Computed values

MnFe3B4 in Cm was studied in GGA-PBEsol, where its atomic volume equals 7.8 A^3/atom. full-Heusler TiFe2Ge in Fm-3m was studied in GGA-PBEsol, where its atomic volume equals 11.8 A^3/atom. Measurements on unstrained UCoGa5 (P4/mmm) find a volume of 17.24 Å³/atom (diffraction). UCoGa5 in P4/mmm (biaxially strained by +1% in the (001) plane) was studied in TM, where its atomic volume equals 16.6 A^3/atom. Sr2RhAl in R3m was studied in MS-PBEl, where its atomic volume equals 33.8 A^3/atom.